Calculated properties

formula	symmetry	functional	remark	atomic volume [Å³ per atom]	experimental value
GaN₄Sc₃	C2/c	PET-MAD-S 1.6 (machine-learned potential)	-	10.9	-
RbKAgAs	P21/m	hybrid DFT (HSE06)	-	32.1	-
Ag₂Br₄CsLi	I222	DFT (PBEsol)	doubtful: two programs disagree under PBEsol	31.0	-
Pd₆SnSr₂	C2/m	hybrid DFT (HSE06)	-	20.3	-
C₃CaMg	Pmn2₁	DFT (PBEsol)	-	14.4	-
hexagonal strontium nickelate	P6₃/mmc	PET-OMAD-S (machine-learned potential)	-	11.7	-
Be₃HgTe₄	P4̄3m	WC	-	25.0	-
HfInScZn	P4mm	DFT (r2SCAN)	-	19.8	-
AuCu₂Mg	F222	PET-MAD-S 1.6 (machine-learned potential)	-	14.4	-
Pt7ZnSi2	I4/mmm	DFT (PBEsol)	-	15.0	-
CaN₂O₄Ta₂Zn	I4̄2m	MACE-MPA-0+D3(BJ) (machine-learned potential)	-	11.9	-
GaInSb₂	P3m1	PET-OMAD-S (machine-learned potential)	-	31.5	-
Fe2Ni3Cu	P4/mmm	PET-OMat-S (machine-learned potential)	-	11.2	-
Ba₃Se₃SrTe	Pmmm	MACE-MPA-0 (machine-learned potential)	-	37.5	-
Cu₂In₂S₃Te	C2	DFT (PBEsol)	-	22.7	-
In₂SeTe	P6₃mc	MACE-MPA-0+D3(BJ) (machine-learned potential)	-	32.7	-
PbPd₈Sn₃	Pm	DFT (PBEsol)	-	16.7	-
BaMgSi	Pnma	DFT (PBEsol)	-	26.9	BaMgSi (P4/nmm): volume = 27.88 Å³/atom (diffraction)
Fr2Se3	Cmc21	r²SCAN+D3(BJ)	-	39.5	-
F₂O₄Pb₂S	C2/c	DFT (PBEsol)	-	14.4	volume = 14.53 Å³/atom (diffraction)
In₅P₃Sb₂	C2	DFT (r2SCAN)	-	29.2	-
AlRu₅Ti₄	P4/mmm	DFT (PBEsol)	-	14.0	-
FeHf₆Ni	I4/mmm	PET-OMat-S (machine-learned potential)	-	18.9	-
Al2InGa3As2Sb4	C2	DFT (r2SCAN)	-	22.6	-